r2SCAN+rVV10 fit to orders, Monte Carlo gives Li2MnSe2 [Fdd2] (transition: Néel) a T_N from exchange constants fitted to spin-configuration energies of 227 K.

r2SCAN predicts that CuMgMn4Ge2O12 [P1] has a formation energy per atom of -1.94 eV per atom.

r2SCAN gives Na4FeO4 [I-4] (remark: the magnetic order is undecided) a magnetic moment per atom of 0.00 μB per atom.

r2SCAN predicts that Co2Ni3Zn5 [P4/mmm] has a D_calc of 8.72 g/cm3, an E_compound − E_competing phases of 36 meV/atom, a cohesive energy per atom of 3.22 eV per atom and a total density of states (TDOS) at EF of 0.32 per eV per atom.

r2SCAN gives RbAgHfF6 [Cmcm] a D_calc of 5.58 g/cm3, an E_compound − E_competing phases of 45 meV/atom and a cohesive energy per atom of 4.91 eV per atom.

r2SCAN predicts that NaCoNiAs2 [I-4m2] has a D_calc of 5.96 g/cm3, a cohesive energy per atom of 3.59 eV per atom and a total density of states (TDOS) at EF of 0.52 per eV per atom.

PBE gives CaC2 [Pa-3] a formation energy per atom of 0.07 eV per atom. Experiment gives CaC2 (I4/mmm) a formation enthalpy of -62.7 kJ/mol (298 K).

the RPA on formation and cohesion (on PBEsol's orbitals) gives CsCl-type RhAl a formation energy from exact exchange plus RPA correlation (EXX+RPA) of -1.10 eV per atom and a cohesive energy in the random-phase approximation of 5.41 eV per atom. When it is measured, the formation enthalpy is -212.7 kJ/mol (powder, direct synthesis calorimetry).

r2SCAN predicts that CaRuRh2Si2 [Imma] has a formation energy per atom of -0.83 eV per atom.

r2SCAN+rVV10 predicts that RbGaSb2 [Cc] has a volume of 35.0 Å³ per atom.

r2SCAN+U gives Ca2MnTaO6 [P2_1/m] a calculated band gap of 1.05 eV.

r2SCAN+rVV10 gives CsIrO4 [Ima2] a volume of 18.9 Å³ per atom.

r2SCAN+rVV10 gives Ni2P2O7 [C2/m] a volume of 10.3 Å³ per atom. In the lab, Ni2P2O7 (P21/c) shows a volume of 10.71 Å³/atom (diffraction).

r2SCAN gives NpRu2Ge2 [I4/mmm] a volume of 17.9 Å³ per atom.

r2SCAN gives ordered LaZr0.5Ti0.5O3 [P2_1/c] a calculated band gap of 0.09 eV.

r2SCAN predicts that Ba2Fe3NiAs4 [Ibam] has a D_calc of 6.33 g/cm3, an E_compound − E_competing phases of 5 meV/atom, a cohesive energy per atom of 4.11 eV per atom and a total density of states (TDOS) at EF of 0.29 per eV per atom.

HSE06 gives Ba(N3)2 [P2_1/m] a calculated band gap of 5.09 eV.

PBE predicts that BiGaTeO6 [P-31c] has a D_calc of 6.96 g/cm3, an E_compound − E_competing phases of -51 meV/atom and a cohesive energy per atom of 4.24 eV per atom.

r2SCAN gives UOs2Be2 [I4/mmm] a largest atom-resolved magnetic moment of 1.66 μ_B, a μ_0M_s of 0.25 T, an abs(P(EF)) of 45 % and a magnetic energy difference ΔE = E_other − EFM (lowest-energy other order) of 17 meV per magnetic atom.

HSE06 gives NaTl3S4 [I422] a calculated band gap of 2.12 eV.

PBE gives Zr2Co [I4/mcm] a volume of 18.4 Å³ per atom. As measured, Zr2Co (I4/mcm) has a volume of 18.62 Å³/atom (diffraction).

r2SCAN predicts that Co4Si3B [R3] (remark: the magnetic order is undecided) has a magnetic moment per atom of 0.00 μB per atom.

r2SCAN predicts that TiAl2Si [I4/mmm] has a D_calc of 3.64 g/cm3, an E_compound − E_competing phases of 25 meV/atom, a cohesive energy per atom of 4.54 eV per atom and a total density of states (TDOS) at EF of 0.45 per eV per atom.

HSE06 gives Si2H5O(OH) [P2_1] a calculated band gap of 6.95 eV.

PBE gives K2BaOsO6 [Pc] a formation energy per atom of -1.68 eV per atom.

PBE gives SrRu3Rh3As4 [P-6m2] a bulk modulus B of 173 GPa.

DD-r2SCANH with spin-orbit coupling gives TlB2F7 [R-3m] an offset of the lowest direct gap above the band gap computed with DD-r²SCANH of 0.10 eV.

r2SCAN gives Ca6PdPb [Immm] a volume of 33.4 Å³ per atom.

r2SCAN+rVV10 predicts that ordered Rb0.75K1.25Be2O3 [P1] has a magnetic moment per atom of 0.00 μB per atom.

r2SCAN gives ZrIn3 [Pm-3m] a magnetic moment per atom of 0.00 μB per atom.

PBE gives Fe3Sn [Fm-3m] a largest atom-resolved magnetic moment of 2.62 μ_B, a μ_0M_s of 1.39 T, an abs(P(EF)) of 41 % and a magnetic energy difference ΔE = E_other − EFM (lowest-energy other order) of 89 meV per magnetic atom. Measurements on Fe3Sn (D0_19, P63/mmc) find an ordered moment of 2.27 μB (for Fe, 77 K). Measurements on Fe3Sn (P63/mmc) find a saturation magnetisation of 1.48 T (300 K).

r2SCAN, under hydrostatic pressure predicts that Cs2AlF5 [P4/mmm] has a bulk modulus B under hydrostatic conditions of 27 GPa.